Computed values

Q: What does DFT-r2SCAN give for Sn2ClF5 (I4mm)?
A: The enthalpy of formation is -2.31 eV per atom.

Q: What does DFT-r2SCAN give for Ca3Ga2O6 (I4/mmm) (at 6 GPa)?
A: The change in cell volume is -3.858 %.

Q: What does PET-OMat-S+D3(BJ) (machine-learned potential) give for GaBr2 (C2/m)?
A: The maximum zone-centre vibrational frequency of the computational cell is 308.0 cm^-1.

Task: estimate the HSE12 result for Sr2LuWO6 (C2/m) ([100]–[010] shear strain: +4.5%).
Answer: calculated bandgap energy 0.00 eV

Task: estimate the BEEF-vdW result for CsRbLi3Br5 (Cm).
Answer: enthalpy of formation -1.83 eV per atom

Q: What does rVV10 give for ZrWS3Se (P3m1)?
A: The lowest zone-center optical phonon frequency (negative if imaginary) is 31.00 cm^-1.

Task: estimate the DFT-r2SCAN result for Pt2AuAl (P4/mmm).
Answer: N(E) within ~0.2 eV of E_F 0.141 states/eV per atom

Q: What does MS0 give for FeSnF6 (R-3)?
A: The net magnetization is 0.50 μB/atom.

Q: What does SevenNet-0 (machine-learned potential) give for VAg2 (P6/mmm) (remark: not the ground state)?
A: The enthalpy of formation is 0.41 eV per atom.

Q: What does HISS+SOC give for Cu3Ni3Sn2 (Fmmm) (-1.5% equibiaxial strain in (100))?
A: The calculated bandgap energy is 0.00 eV.

Task: estimate the DFT-PBEsol result for LuSb2O4Cl (P4/mmm) (remark: doubtful).
Answer: total (electronic + ionic) dielectric constant 32.9

Q: What does TM give for GaAlBAs3 (P3m1)?
A: The calculated E_g (direct) is 0.392 eV.

Q: What does DFT-PBEsol give for MgYPdAg (F-43m)?
A: The cell volume per atom is 19.5 A^3/atom.

Task: estimate the DFT-r2SCAN result for CoCu5 (P4/mmm) ([001] axis strained uniaxially by +1.5%).
Answer: N(E) within ~0.2 eV of E_F 0.390 states/eV per atom, spin polarization around the Fermi energy -32.10 %, maximum local spin moment 1.954 μ_B, E_strained − E_unstrained 0.940 meV/atom and uniaxial stress (tension positive) 1.832 GPa

Experiment gives unstrained In2Te3 (F-43m) a band gap of 1.2 eV.
Q: What does DFT-r2SCAN give for In2Te3 (P21/m) (on the lattice of Sc2Te3)?
A: The calculated bandgap energy is 0.16 eV.

Task: estimate the DFT-r2SCAN result for Sc3HfZr2Ni6 (C2/m) (remark: without LO-TO splitting).
Answer: maximum zone-center phonon frequency (no LO-TO splitting) 242 cm^-1

Task: estimate the optB88-vdW result for V5Ga (Cmmm).
Answer: enthalpy of formation -0.11 eV per atom

Task: estimate the DFT-HSE06 result for SrAu5Zn (I-4m2).
Answer: cell volume per atom 19.9 A^3/atom

Q: What does DFT-PBEsol give for Hf2CS (R3m)?
A: The bulk modulus B is 190 GPa.

Q: What does optPBE-vdW give for LiThNS (R-3m)?
A: The lowest zone-center optical phonon frequency (negative if imaginary) is 89.02 cm^-1.

Task: estimate the DFT-r2SCAN result for LaY3Se8 (Cm).
Answer: bulk modulus B 61 GPa

Task: estimate the DFT-r2SCAN result for MgCdPbZnSe4 (I-4) (+2% uniaxial strain along [110]).
Answer: E_strained − E_unstrained 0.363 meV/atom and uniaxial stress (tension positive) 0.197 GPa

Experimentally, SnS0.75Se0.25 (alloy, orthorhombic, Pnma) has a smallest direct gap of 1.2 eV (film, UV-Vis transmission).
Task: estimate the DFT (LDA) result for ordered SnS0.75Se0.25 (Pmmm).
Answer: calculated bandgap energy 0.00 eV

Q: What does DFT-HSE06 give for In4SbN3 (P-43m) (remark: doubtful: it includes the strain energy of another functional's geometry)?
A: The mixing energy relative to InSb and InN in the F-43m structure is 367.0 meV/atom.